DFT results

We ran HSE12 on MgYAu2Cd2 (P-3m1, No. 164) (ε_biax = +0.5% in the (0001) plane) and found that its atomic volume is 21.5 Å³/atom.
We ran PET-OMat-S (machine-learned potential) on MgBe2P2 (P-3m1) and found that its atomic volume is 14.3 Å³/atom.
We ran PET-OMat-S (machine-learned potential) on AgInS2 (R3m, No. 160) and found that its atomic volume is 25.5 Å³/atom. Experimentally, AgInS2 (R-3m) has a volume of 19.76 Å³/atom (diffraction).
We ran DFT (LDA) on TiW (P4/nmm, No. 129) and found that its atomic volume is 15.5 Å³/atom.
When NiPt5Cu4Ga2 (C2/m, No. 12) (at 4 gigapascals) is calculated with DFT-PBEsol, the atomic volume is 13.0 Å³/atom.
When TiAg5 (P-62m, No. 189) is calculated with DFT-PBEsol, the atomic volume is 16.5 Å³/atom.
When Pb2Zn2S3Se (R3m, No. 160) is calculated with DFT-PBEsol, the atomic volume is 26.2 Å³/atom.
When CaZn2S2Te (P3m1, No. 156) is calculated with mBEEF, the atomic volume is 27.0 Å³/atom.
When ordered SnS0.25Se1.75 (P3m1, No. 156) is calculated with rVV10, the atomic volume is 26.6 Å³/atom.
We ran DFT-PBEsol on Sn5Ge4Pb3 (P3m1, No. 156) and found that its atomic volume is 32.1 Å³/atom.
When HgTe (F-43m) is calculated with AM05, the atomic volume is 35.2 Å³/atom. In experiments on HgTe (F-43m), the volume is 33.50 Å³/atom (diffraction).
We ran DFT-r2SCAN on Al2NP (P3m1, No. 156) (at 7.5 gigapascals) and found that its atomic volume is 14.1 Å³/atom.
When Mo3SiGe5 (C2, No. 5) is calculated with HISS, the atomic volume is 14.3 Å³/atom.
We ran DFT-HSE06 on Co4Al3Ge (Pmmm, No. 47) (remark: doubtful) and found that its atomic volume is 11.5 Å³/atom.
We ran TM on BaSrZnWO6 (F-43m, No. 216) and found that its atomic volume is 13.1 Å³/atom.
When CsRbNa4Cu2S4 (Cmmm, No. 65) is calculated with DFT-PBEsol, the atomic volume is 27.0 Å³/atom.
When Cu2Ga2Se3S (C2, No. 5) is calculated with DFT-HSE06, the atomic volume is 21.3 Å³/atom.
We ran DFT-PBEsol on ordered Al1.5In0.5S3 (Cm, No. 8) and found that its atomic volume is 25.1 Å³/atom.
When Zr2Mo3Cr (R-3m, No. 166) is calculated with DFT-PBEsol, the atomic volume is 17.0 Å³/atom.
We ran PET-OMat-S (machine-learned potential) on TiTaVC2 (C2, No. 5) and found that its atomic volume is 12.1 Å³/atom.
When RuGa2 (Fddd) (+2.25% biaxial strain in the (001) plane) is calculated with SCAN+rVV10, the atomic volume is 14.1 Å³/atom.
When Mg2La3Sn (Cmmm, No. 65) is calculated with SG4, the atomic volume is 29.6 Å³/atom.
When SrCu2O3 (Pmmn, No. 59) (-1% strain applied along the [001] axis) is calculated with MACE-MPA-0 (machine-learned potential), the atomic volume is 13.5 Å³/atom.
We ran OFR2 on Nb3Ru (Fm-3m, No. 225) (at 5 gigapascals) and found that its atomic volume is 16.0 Å³/atom.